{"compound": "Rb2NaMnO4(010) surface", "space_group": "P21/m, monoclinic", "system": "film thickness 11.9 Å", "method": "r2SCAN+rVV10", "remark": "doubtful: it includes the strain energy of another functional's geometry", "surface formation energy [J/m^2]": 0.48}
{"compound": "NbMo5PtAg", "space_group": "Pmm2, orthorhombic", "system": "neutral molybdenum-on-niobium antisite defect, 32-atom simulation cell, with respect to the elemental phases", "method": "DFT-r2SCAN", "formation energy [eV]": 0.41}
{"compound": "VSbRh6", "space_group": "P4/mmm, tetragonal", "method": "DFT-r2SCAN", "crystallographic density Dx [g/cm³]": 11.45, "⟨dNN⟩ [Å]": 2.663, "mean interatomic distance between vanadium and its 12 nearest neighbouring atoms [Å]": 2.686, "mean interatomic distance between antimony and its 12 nearest neighbouring atoms [Å]": 2.766}
{"compound": "Sc3CuO", "space_group": "Cmcm, orthorhombic", "system": "neutral missing oxygen atom, 30-atom simulation cell, with respect to the elemental phases", "method": "DFT-HSE06", "remark": "doubtful: it includes the strain energy of another functional's geometry", "formation energy [eV]": 6.42}
{"compound": "CsRbTlBi(010) surface", "space_group": "Imm2, orthorhombic", "system": "film thickness 15.7 Å", "method": "PET-OMat-S (machine-learned potential)", "surface formation energy [J/m^2]": 0.14}
{"compound": "epsilon-InSe", "system": "iron replacing selenium (site 1 of 2), 6.25% Fe-doped", "method": "optPBE-vdW", "net spin magnetization integrated over the cell [Bohr magnetons]": 2, "largest single-site spin moment (m_max) [Bohr magnetons]": 2.575}
{"compound": "ZrCuGe", "space_group": "Pnma", "system": "Sc substituting for Zr, 1 in 8", "method": "MACE-MPA-0 (machine-learned potential)", "substitution energy [eV]": -0.10}
{"compound": "BaMgAsH", "space_group": "P3m1", "method": "DFT-PBEsol", "calculated VBM–CBM gap [eV]": 1.40}
{"compound": "Na2HgSnSe4", "space_group": "I-4, tetragonal", "method": "DFT (LDA)", "directional harmonic mean hole mass ⟨1/mh*⟩⁻¹ [m_e]": 0.430}
{"compound": "ScHf2Al3", "space_group": "Imma, orthorhombic", "method": "PET-OMAD-S (machine-learned potential)", "Hill-averaged shear modulus GH [GPa]": 55.59, "Hill Young's modulus EH [GPa]": 139.8, "highest zone-center phonon frequency of the computed cell [cm^-1]": 319.6, "Poisson's ratio (Voigt–Reuss–Hill average)": 0.258, "longitudinal acoustic velocity (polycrystalline average) [km/s]": 4.857, "transverse acoustic velocity vT in polycrystalline form [km/s]": 2.775}
{"compound": "BaRhPtIn2", "space_group": "P4/nmm, tetragonal", "system": "neutral missing rhodium atom, 30-atom simulation cell, with respect to the elemental phases", "method": "MS1", "remark": "doubtful: it includes the strain energy of another functional's geometry", "formation energy [eV]": 0.53}
{"compound": "KHgS", "space_group": "C2/m", "system": "(001) surface, 21.3 Å film", "method": "DFT-r2SCAN", "⟨dNN⟩ [Å]": 2.842, "separation of the film's two opposite outermost atomic planes [Å]": 18.81, "shortest interatomic distance [Å]": 2.678}
{"compound": "Ni4InSb(010) surface", "space_group": "Cmcm, orthorhombic", "system": "film thickness 8.7 Å", "method": "v2-sregTM", "mean density of states in a window of roughly ±0.2 eV centred on EF [states/eV per atom]": 0.865}
{"compound": "FrNaH2(100) surface", "space_group": "P4/nmm, tetragonal", "system": "film thickness 4.5 Å", "method": "MS-PBEl", "ionization potential [eV]": 3.89}
{"compound": "Ba3SiCl2(100) surface", "space_group": "Immm, orthorhombic", "system": "film thickness 11.7 Å", "method": "DFT (LDA)", "electron work function [eV]": 2.54}
{"compound": "CsAuI4O12", "space_group": "C2", "system": "N substituting for O (site 3 of 6), 2.78% N", "method": "DFT-r2SCAN", "net spin magnetization integrated over the cell [Bohr magnetons]": 1, "largest single-site spin moment (m_max) [Bohr magnetons]": 0.720}
{"compound": "Sr2Pt4GaAl3", "space_group": "P-4m2, tetragonal", "method": "DFT-r2SCAN", "mean density of states in a window of roughly ±0.4 eV centred on EF [states/eV per atom]": 0.441}
{"compound": "SiSSe", "space_group": "Cmmm, orthorhombic", "system": "indium replacing silicon, sublattice concentration 1/8", "method": "r2SCAN+D3(BJ)", "lattice parameter a [Å]": 7.670, "unit-cell edge length b [Å]": 10.99, "lattice parameter c [Å]": 3.554, "average of the 4 shortest interatomic distances from the doping site [Å]": 2.519, "relative change in volume per atom [%]": 0.946}
{"compound": "CsH", "space_group": "P-6m2, hexagonal", "method": "r2SCANh", "calculated maximum bandgap in the neighbourhood of the Fermi energy [eV]": 3.693, "calculated energy separation between the highest filled and lowest empty states [eV]": 3.693, "experiment": "CsH (Fm-3m): band gap 4.4 eV (at zero pressure)"}
{"compound": "InGa5As6", "space_group": "P-4m2, tetragonal", "system": "silicon replacing gallium (site 3 of 3), sublattice concentration 1/20", "method": "DFT-HSE06", "calculated maximum bandgap in the neighbourhood of the Fermi energy [eV]": 0.856, "calculated energy separation between the highest filled and lowest empty states [eV]": 0.000}
{"compound": "SrPt2GaGe", "space_group": "P4/nmm, tetragonal", "system": "neutral gallium self-interstitial, 30-atom simulation cell, with respect to the elemental phases", "method": "r2SCAN+SOC", "remark": "doubtful: it includes the strain energy of another functional's geometry", "formation energy [eV]": 1.29}
{"compound": "Co3Pt4Ni2", "system": "film, in (100) orientation,, roughly 8 angstroms thick, using the ordered phase's crystallographic axes, outermost platinum atoms replaced by palladium", "method": "DFT-r2SCAN", "electron work function [eV]": 4.33}
{"compound": "PdAg8", "space_group": "I4/mmm, tetragonal", "method": "DFT-r2SCAN", "lattice parameter a [Å]": 8.642, "lattice parameter c [Å]": 4.089, "crystallographic density Dx [g/cm³]": 10.54, "⟨dNN⟩ [Å]": 2.859, "shortest interatomic distance [Å]": 2.853}
{"compound": "Pt5Ge2(100) surface", "space_group": "C2/c, monoclinic", "system": "film thickness 10.7 Å", "method": "DFT-PBEsol", "mean density of states in a window of roughly ±0.2 eV centred on EF [states/eV per atom]": 0.479}
{"compound": "Ti5In2Sn", "space_group": "I4/mmm, tetragonal", "system": "neutral indium-on-titanium antisite defect (next to 4 Sn and 8 Ti), 40-atom simulation cell, with respect to the elemental phases", "method": "vdW-DF3-opt1", "remark": "doubtful: it includes the strain energy of another functional's geometry", "formation energy [eV]": 0.22}
{"compound": "Mg3TiRh4(11-20) surface", "space_group": "R-3m, rhombohedral", "system": "film thickness 10.9 Å", "method": "DFT-r2SCAN", "electron work function [eV]": 4.23}
{"compound": "ZrCoGe(100) surface", "space_group": "Pnma, orthorhombic", "system": "film thickness 13.0 Å", "method": "r2SCAN+rVV10", "electron work function [eV]": 4.77}
{"compound": "NiWO4", "space_group": "P2/c, monoclinic", "method": "DFT-HSE06", "remark": "not the ground state", "largest single-site spin moment (m_max) [Bohr magnetons]": 1.757, "experiment": "ordered moment 2.25 μB (single crystal, for Ni, single-crystal neutron diffraction)"}
{"compound": "wurtz-stannite Ag2ZnSiS4", "system": "germanium replacing silicon, sublattice concentration 1/4", "method": "DFT-r2SCAN", "substitution energy [eV]": 1.04}
{"compound": "IrCo2Ga", "space_group": "F-43m, cubic", "system": "gold replacing cobalt (next to 4 Co and 4 Ir), sublattice concentration 1/16", "method": "PBEsol+DMFT", "max. long-lived d moment (PM state) [Bohr magnetons]": 1.786, "largest instantaneous d-electron local moment [Bohr magnetons]": 1.983}
{"compound": "NaCoNi2O6(100) surface", "space_group": "C2/m, monoclinic", "system": "film thickness 9.3 Å", "method": "HSE12s", "electron affinity [eV]": 6.52}
{"compound": "CaRh2GeP", "space_group": "I4mm, tetragonal", "system": "indium replacing germanium, 20% In-doped", "method": "revTPSS", "mean density of states in a window of roughly ±0.4 eV centred on EF [states/eV per atom]": 0.461}